DFT results

| Crystal | Space group | Case | Method | Remark | Result | observed |
|---|---|---|---|---|---|---|
| RuCuAl2(110) surface | No. 67 | 4.3 Å film | PET-OMAD-S (machine-learned potential) | - | surface energy γ 1.77 J/m2 | - |
| boron nitride (BN) | No. 187 | C on the N site (site 1 of 2), 4.17% C | r2SCAN+rVV10 | - | net μ_spin per cell 1 Bohr magnetons; largest atomic spin magnetic moment 0.311 Bohr magnetons | - |
| wurtzite CdS | P63mc | (10-10) surface, 3.6 Å film | revPBE+D3(BJ) | - | calculated VBM–CBM gap 2.20 eV | bulk CdS (P63mc): band gap = 2.4 eV (bulk) |
| tungsten(IV) sulfide (WS2) | No. 194 | - | PBE+D3(BJ) | - | harmonic mean of the directional hole effective masses 0.634 mₑ | WS2 (single layer, P63/mmc): hole mass = 0.4 m_e (monolayer, film, 110 K, ARPES) |
| BaCa3Bi4S8F4 | - | sheet | HSE06@PBE | doubtful | electron affinity 4.31 eV | - |
| ordered Hf0.8Ti0.2S2 | No. 2 | neutral S vacancy (site 2 of 5), 30-atom cell | PBE+D3(BJ) | doubtful | net μ_spin per cell 0.453 Bohr magnetons; largest atomic spin magnetic moment 0.155 Bohr magnetons | - |
| CoCu3 | No. 63 | - | PBE | - | electronic density of states near the Fermi level (within about 0.4 eV) 0.723 states/eV per atom; degree of spin polarisation around E_F -55.94 %; largest atomic spin magnetic moment 1.529 Bohr magnetons | - |
| Ge4Si3C(11-20) surface | No. 156 | 7.6 Å film | PW91 | - | electron affinity 4.40 eV | - |